Computed values

V3Ni10Si(0 0 1) in C2/m by r2SCAN meta-GGA → work function Φ 4.94 eV
Nd3Er4Pt3 in P6_3mc by r2SCAN meta-GGA → bulk elastic modulus 60 GPa
BaLaAlTiO6 in F-43m by r2SCAN meta-GGA → mass per unit volume 6.28 g/cm³, formation energy with respect to competing phases 54 meV/atom, E_coh 6.59 eV/atom
Cd5ZnO6 in C2/m by r2SCAN meta-GGA → calculated E_g 0.20 eV; vs lab value: Cd5ZnO6 (alloy, Fm-3m): band gap 1.09 eV (film, ARPES)